DFT results

Compound & Space group & System & Theory & Remark & Result & experimental value \\
\hline
ZrCr3N4 & Cmmm & at 9 GPa & PBE & - & cell volume per atom 9.5 Å³ per atom & - \\
NiPt & R-3m & - & PBE & - & magnetization M 0.50 μ_B/atom & NiPt (disordered, Fm-3m): saturation moment per atom = 0.25 μB (disordered, vibrating sample magnetometer) \\
Te & Pm-3m & -2.4% (001) biaxial strain & PET-OMAD-S (machine-learned potential) & - & strain energy 10.58 meV per atom; avg. in-plane stress (+ = tension) -2.535 GPa & - \\
TaNbN2 & P-6 & - & PBEsol & - & density 11.14 g cm⁻³; mean NN distance 2.073 Å; lattice parameter a 5.190 Å; unit cell dimension c 5.785 Å; mean Nb-site bond distance (CN = 6) 2.160 Å & - \\
BaSrNbTiO6 & Pmmm & - & LAK & doubtful: it includes the strain energy of another functional's geometry & ΔEf -3.33 eV atom⁻¹ & - \\
Ga2AlB3N6 & P3m1 & - & PBE+D3(BJ) & - & cell volume per atom 10.0 Å³ per atom & - \\
GeTiO4 & P-6m2 & - & PBEsol & - & lattice parameter a 5.780 Å; unit cell dimension c 9.374 Å; density 2.259 g cm⁻³; mean NN distance 1.749 Å & - \\
La2Si3N4O3 & P-421m & - & PBE & - & elastic Debye temperature θD 571.6 K & - \\
CsCl-type MgPd & Pm-3m & - & PBEsol & - & density 6.979 g cm⁻³; mean NN distance 2.724 Å; lattice parameter a 3.145 Å; mean Pd-site bond distance (CN = 8) 2.724 Å & a = 3.17 Å (B2) \\
Y2Zr2O7 & Fd-3m & -2.4% biaxial strain in the (001) plane & r²SCAN+rVV10 & - & electron effective mass m* 0.74 m_0 & - \\
L10 FeNi & - & - & PBEsol & - & density 8.842 g cm⁻³; mean NN distance 2.468 Å; lattice parameter a 2.468 Å; unit cell dimension c 3.531 Å; mean Ni-site bond distance (CN = 12) 2.478 Å & a = 2.533, c = 3.582 Å (diffraction); FeNi (tetrataenite, P4/mmm): density = 8.28 g/cm³ \\
Ba2AlTaO6 & Fm-3m & starting from the Fm-3m structure & PBEsol & - & Hill-averaged Poisson ratio 0.252; polycrystalline longitudinal sound velocity 6.406 km/s; polycrystalline shear wave velocity 3.691 km/s; elastic Debye temperature θD 525.6 K & - \\
HfGeSi2O8 & Pm & - & optB86b-vdW & - & calculated Eg^dir 2.013 eV & - \\
Ge2SSe & - & nanosheet, uniaxial strain of +1% in the sheet plane, transverse to the shortest primitive vector & HSE06@PBE & - & ionization potential 4.48 eV & - \\
Cr5Ga11Al2 & Amm2 & - & PBE & - & magnetization M 0.10 μ_B/atom & - \\
Na2Mn2AsSb & P4mm & - & PBE & not the ground state & electronic DOS in a window of about ±0.2 eV centered on the Fermi energy 0.651 states/eV per atom; spin polarization near EF -22.87 %; maximum local spin moment 2.396 μ_B & - \\